{"formula": "Ir2Os", "sg": "Immm, No. 71", "xc": "r2SCAN meta-GGA", "average volume per atom [A^3/atom]": 14.1}
{"formula": "Co3MnNbTe4", "sg": "Cm", "xc": "r2SCAN meta-GGA", "average volume per atom [A^3/atom]": 21.9}
{"formula": "NiP6Pt", "sg": "C2/m, No. 12", "xc": "r2SCAN meta-GGA", "average volume per atom [A^3/atom]": 15.9}
{"formula": "L10 CuNi", "sg": "P4/mmm, No. 123", "xc": "r2SCAN meta-GGA", "average volume per atom [A^3/atom]": 10.9}
{"formula": "MnGa2S4", "sg": "I-4", "xc": "r2SCAN meta-GGA", "average volume per atom [A^3/atom]": 21.9, "observed": "MnGa2S4 (C2/c): volume 20.77 Å³/atom (diffraction)"}
{"formula": "Be9C3N2", "sg": "Pnnm, No. 58", "xc": "r2SCANh", "average volume per atom [A^3/atom]": 6.8}
{"formula": "CoO3Sc perovskite", "xc": "r2SCAN meta-GGA", "average volume per atom [A^3/atom]": 9.2}
{"formula": "B8HfIn6O24Pb", "sg": "R-3, No. 148", "xc": "r2SCAN meta-GGA", "average volume per atom [A^3/atom]": 10.9}
{"formula": "monoclinic WO2", "sg": "P21/c", "xc": "r2SCAN+U", "average volume per atom [A^3/atom]": 11.4, "observed": "volume 11.09 Å³/atom (diffraction)"}
{"formula": "MnSe3V2", "sg": "P-6m2, No. 187", "xc": "r2SCAN meta-GGA", "average volume per atom [A^3/atom]": 19.0}
{"formula": "CuHfRbS2Se", "sg": "Cmcm, No. 63", "xc": "r2SCAN meta-GGA", "average volume per atom [A^3/atom]": 23.8}
{"formula": "NaS3Y2", "sg": "P-3m1, No. 164", "xc": "r2SCAN meta-GGA", "average volume per atom [A^3/atom]": 22.0}
{"formula": "Ti48Si15I", "sg": "P-6m2", "case": "no spin", "xc": "r2SCAN meta-GGA", "average volume per atom [A^3/atom]": 15.6}
{"formula": "F8PaTl3", "sg": "Pm-3m, No. 221", "xc": "PBE0", "average volume per atom [A^3/atom]": 20.1}
{"formula": "C2PbSbTaTi2", "sg": "P21/m, No. 11", "xc": "r2SCAN meta-GGA", "average volume per atom [A^3/atom]": 17.2}
{"formula": "CdIr4O18Sr5", "sg": "C2, No. 5", "xc": "r2SCAN meta-GGA", "average volume per atom [A^3/atom]": 15.1}